Simulation summary

rutile germania
functional: HSE06+D3
computed bandgap: 4.04 eV
lab value: band gap 4.68 eV (rutile)

NaBH4 in P42/nmc
functional: PBE0
computed bandgap: 8.36 eV

brucite magnesium dihydroxide
functional: HSE06+D3
computed bandgap: 6.56 eV

I$_{5}$LaO$_{16}$V in P2$_{1}$/c
functional: r²SCANh
computed bandgap: 2.94 eV

ErAG (ErAG)
functional: HSEsol
remark: 4f levels left out
computed bandgap: 6.37 eV

δ3-molybdenum mononitride
functional: HSEsol
computed bandgap: 0.00 eV
lab value: band gap 0 eV (hexagonal, ordered, a metal, no gap)

zinc-blende indium(III) arsenide, on the r2SCAN+rVV10 structure
functional: HSE06 hybrid DFT
computed bandgap: 0.42 eV
lab value: band gap 0.36 eV (zincblende, 298 K)

huntite-type yttrium aluminum borate
functional: r²SCAN0
computed bandgap: 8.62 eV
lab value: optical gap 7.29 eV (vacuum-ultraviolet transmission cutoff)

alpha-magnesium antimonide
functional: r²SCAN+rVV10, corrected for spin-orbit coupling
computed bandgap: 0.44 eV
lab value: band gap 0.82 eV (0 K)

A15 GeV$_{3}$
functional: B3LYP
computed bandgap: 0.00 eV
lab value: band gap 0 eV (a metal, no gap)

P$_{2}$S$_{8}$Zn$_{3}$ in P$\bar{4}$n2, on the r2SCAN structure
functional: DD-r²SCANH with spin-orbit coupling
computed bandgap: 3.99 eV
lab value: band gap 3.12 eV (optical)

marcasite-type RuSb2 in Pnnm
functional: r2SCAN meta-GGA
computed bandgap: 0.13 eV
lab value: band gap 0.33 eV (electrical transport)

GeP$_{4}$Rb$_{4}$S$_{12}$ in C2/c, on the r2SCAN+rVV10 structure
functional: r²SCAN0
computed bandgap: 4.07 eV
lab value: GeP4Rb4S12 (monoclinic): band gap 3.0 eV

Sc3CrO6 in R-3
functional: PBE+U
computed bandgap: 3.00 eV

NaCl-type ytterbium arsenide
functional: PBE+D3
computed bandgap: 0.00 eV
lab value: band gap 0 eV (a metal, no gap)

Se$_{5}$SnSr$_{2}$ in P2$_{1}$2$_{1}$2, on the r2SCAN+rVV10 structure
functional: PBE0
computed bandgap: 2.39 eV

thortveitite-type manganese(II) pyrophosphate
functional: revPBE+D3
remark: D3 may have made this false
computed bandgap: 2.67 eV

α-tin monoselenide in Pnma
functional: BLYP
remark: it relaxed far from the starting structure
computed bandgap: 1.29 eV
lab value: band gap 0.9 eV (approximate)

Tl2S in R3
functional: revPBE+D3
computed bandgap: 0.95 eV
lab value: band gap 1.12 eV (anti-CdI2-type superstructure, optical absorption)

rock-salt strontium selenide
functional: BEEF-vdW
computed bandgap: 2.46 eV
lab value: optical gap 3.73 eV (NaCl type, 300 K, absorption edge)

Ba$_{2}$InSe$_{5}$Y in Cmc2$_{1}$, on the r2SCAN+rVV10 structure
functional: QSGW with the vertex
computed bandgap: 2.75 eV
lab value: band gap 2.31 eV (powder, diffuse reflectance)

NaAsSe2 in Pbca
functional: GGA-PBEsol
computed bandgap: 1.01 eV
lab value: NaAsSe2 (Pc): band gap 1.75 eV (powder, optical absorption edge)

bixbyite-type thulium sesquisulfide, on the r2SCAN structure
functional: HSE06 hybrid DFT
remark: 4f levels left out
computed bandgap: 3.19 eV
lab value: Tm2S3 (cubic): band gap 2.43 eV

K3Nb2AsSe11 in Cc, on the r2SCAN+rVV10 structure
functional: PBE0
computed bandgap: 2.61 eV

Ba$_{2}$O$_{15}$P$_{5}$Rb in Pc, on the r2SCAN structure
functional: G0W0@HSE06
computed bandgap: 9.23 eV

chalcopyrite ZnSiP2 in I-42d
functional: r²SCANh
computed bandgap: 2.04 eV
lab value: band gap 2.1 eV (chalcopyrite, earlier experiments on single crystals)

Mn3O4 in I41/amd, on the r2SCAN+U structure
functional: LAK
computed bandgap: 1.30 eV

EuSe2 in I4/mcm
functional: GGA-PBEsol
computed bandgap: 0.00 eV

CaO$_{5}$SiSn in C2/c
functional: BLYP
computed bandgap: 3.05 eV

Ag$_{8}$Se$_{6}$Sn in Pmn2$_{1}$, on the r2SCAN structure
functional: r²SCANh
remark: it relaxed far from the starting structure
computed bandgap: 0.89 eV
lab value: band gap 0.82 eV

S$_{11}$Ta$_{2}$Tl$_{4}$ in P$\bar{1}$
functional: B3LYP
computed bandgap: 2.87 eV

chalcopyrite copper gallium selenide, on the r2SCAN structure
functional: B3LYP
computed bandgap: 1.55 eV
lab value: band gap 1.68 eV (bulk)